[DFT (PBEsol)] LaY3Ge2Mo2O16 (C2, monoclinic), +3% biaxial strain in the (010) plane, other dimensions held (remark: doubtful): average electron effective mass = 2.58 m0
[M06-SX] CH4N2S (thiourea) (P21212, orthorhombic), at 0.5 GPa (remark: doubtful): hole effective mass (harmonic mean over directions) = 1.390 m0
[rVV10] C6Cl2N2S4 (P21/c), at 4 GPa: computed VBM–CBM gap = 0.43 eV
[r2SCAN meta-GGA] MgBeCd2Te4 (P3m1): computed VBM–CBM gap = 1.74 eV
[DFT (PBEsol)] Ni3Fe (Pmmn, orthorhombic), -3% biaxial strain in the (001) plane: spin polarisation near the Fermi level = -56.50 %, maximum site-projected spin moment = 2.658 μ_B, E_strained − E_unstrained = 24.67 meV atom⁻¹, average in-plane normal stress (+ tensile, − compressive) = -13.40 GPa; vs expt.: unstrained Ni3Fe (Pm-3m): ordered moment = 2.75 μB (for Fe, neutron diffraction)
[PET-OMat-S (machine-learned potential)] CrPt4CoP (P4/mmm, tetragonal): elastic tensor component C44 = 62.89 GPa, Poisson's ratio νH in the Hill approximation = 0.320, speed of sound (longitudinal, polycrystalline) = 4.390 km s⁻¹, transverse sound velocity vt of the polycrystalline aggregate = 2.261 km s⁻¹, θD from elastic constants = 308.0 K
[DFT (PBEsol)] Cu5AuAgIn5 (Cm, monoclinic): computed VBM–CBM gap = 0.00 eV
[r2SCAN meta-GGA] Ti5NbIr6 (Immm, orthorhombic): θD from elastic constants = 357.1 K
[MACE-MPA-0 (machine-learned potential)] Cd2BiPO6 (Cmc21, orthorhombic) (remark: without LO-TO splitting): maximum zone-center phonon frequency (no LO-TO splitting) = 978 cm-1
[DFT (PBEsol)] Ti3Cu (Pm-3m, cubic): enthalpy of formation = 0.01 eV/atom
[PET-OMat-S+D3(BJ) (machine-learned potential)] Xe (xenon) (P63/mmc, hexagonal), at 4.5 GPa: average volume per atom = 39.8 Å3/atom
[DFT (PBEsol)] Ta5Ga6 (Cmmm, orthorhombic): N(E) within ~0.4 eV of EF = 0.445 states/eV per atom
[optB88-vdW] Ti2MoPt (P4/mmm) (remark: doubtful: the k-mesh, or the interpolation on it, may be too coarse): elastic tensor component C11 = 262.8 GPa, elastic tensor component C12 = 174.2 GPa
[PET-OMat-S (machine-learned potential)] B11 TiAu (P4/nmm), +1% biaxial strain in the (001) plane: E_strained − E_unstrained = 1.885 meV atom⁻¹, average in-plane normal stress (+ tensile, − compressive) = 1.762 GPa
[MS-B86bl] Ti3GaC (Pm-3m, cubic): average volume per atom = 14.4 Å3/atom
[r2SCAN meta-GGA] ordered Cd0.25Hg0.25Zn0.5Se0.125S0.875 (Pm, monoclinic): average electron effective mass = 0.13 m0